Calculated properties

- V4RhPt in F-43m: revTPSS DOS within ~0.2 eV of EF 0.896 states/eV per atom
- Cu₃AgHf₂S₄Se₂ in P1: PET-OMat-S (machine-learned potential) heat of formation -0.7 eV atom⁻¹
- C₂HgN₂ in I-42d, under +4.5% shear between [110] and [001]: rev-vdW-DF2 (remark: doubtful: it relaxed to a cell whose proportions differ from the given one's by over 8%) electron effective mass m* 1.06 m₀
- ruthenium silicide (Ru₃Si) in Fm-3m: DFT-r2SCAN D_calc 10.13 g/cm^3, average nearest-neighbor distance 2.603 Å, lattice parameter a 6.011 Å, ⟨d⟩ from the Ru site to its 8 NNs 2.603 Å
- tetragonal zirconium oxide, under +0.75% shear between [100] and [001]: DFT-r2SCAN (remark: doubtful) directionally averaged hole effective mass (harmonic mean) 1.524 m₀
- intermetallic RuCoNi₂Al₄ in Amm2: DFT-PBEsol atomic volume 12 Å³ per atom
- cristobalite-type germanium oxide in P4₁2₁2: DD-r²SCANH calculated band gap Eg 7.9 eV; vs experimental value: GeO2 (rutile, P42/mnm): band gap 4.68 eV (10 K, optical absorption)
- intermetallic Pt₂PdFe₃ in P3m1: SevenNet-l3i5 (machine-learned potential) lowest optical phonon frequency at Γ (imaginary shown as negative) 28.17 cm⁻¹
- intermetallic Zr₃Co₂Ga₃ in P-62m: PET-OMat-S (machine-learned potential) C44 81.83 GPa, Poisson's ratio (Voigt–Reuss–Hill average) 0.284, longitudinal sound velocity vl (polycrystalline) 5.244 km/s, isotropic aggregate VS 2.880 km/s, ΘD (elastic) 372.3 K
- tin(II) oxide in Pca2₁: DSH calculated Eg^dir 3.068 eV, median of the energy distribution of optical transitions 5.335 eV; vs experimental value: SnO (P4/nmm): smallest direct gap 2.27 eV
- tantalum iron phosphide (Ta₄FeP) in P4/mcc, -2.4% biaxial strain parallel to (001): DFT-PBEsol DOS within ~0.4 eV of EF 0.836 states/eV per atom, energy difference ΔE with respect to the unstrained lattice 24.60 meV per atom, mean in-plane normal stress in the tension-positive convention -10.52 GPa
- C22H18N4O6S2 in P21/c, +1.5% uniaxial strain along [100], other dimensions held: rVV10 (remark: doubtful) electron effective mass m* 5.73 m₀
- lead cadmium selenide (PbCdSe₂) in P3m1, at 4 GPa: DFT-HSE06 calculated band gap Eg 1.3 eV
- Nb5Ir4Pd in P4/mmm, +1% uniaxial strain along [001]: MACE-MPA-0 (machine-learned potential) atomic volume 16 Å³ per atom
- Mg3Hg5S8 in R3m: MACE-MPA-0 (machine-learned potential) lowest optical phonon frequency at Γ (imaginary shown as negative) 16.09 cm⁻¹
- C₁₈H₁₂Br₄ in P-1, +2.4% biaxial strain parallel to (001), zero out-of-plane strain: M06-HF calculated Eg^dir 6.781 eV
- Ga2HfO5 in Cmcm: DFT-r2SCAN atomic volume 12 Å³ per atom
- La₆BiSbO₆ in Cm: MACE-MPA-0 (machine-learned potential) B0 75 GPa
- Cu2CdSiTe4 in Ama2, +2.25% shear strain between [100] and [010]: DFT-HSE06 electron effective mass m* 0.19 m₀
- Sn₅S₂SeTe₂ in C2/m, at the lattice parameters of Pb₅S₂SeTe₂: DFT-r2SCAN average nearest-neighbor distance 2.968 Å, ⟨d⟩ from the Sn site to its 6 NNs 3.127 Å
- cesium hexafluororhenate(IV) in P-3m1, +0.75% biaxial strain parallel to (0001): DFT-PBEsol magnetization M 0.3 μ_B/atom
- Ga2Al2N3P in R3m: DFT-r2SCAN atomic volume 13 Å³ per atom
- intermetallic Ir₂CoAl₄ in P4/mmm, at the lattice parameters of Cu₂CoAl₄: DFT-PBEsol DOS within ~0.2 eV of EF 0.433 states/eV per atom, spin polarization near the Fermi level 13.29 %, Hill shear modulus 78.27 GPa, Hill Young's modulus EH 210.2 GPa, C11 351.5 GPa, C12 129.0 GPa
- lanthanum lutetium aluminum oxide (LaLuAl₂O₆) in P4/mmm, at 3 GPa: vdW-DF2 (remark: doubtful) directionally averaged hole effective mass (harmonic mean) 0.954 m₀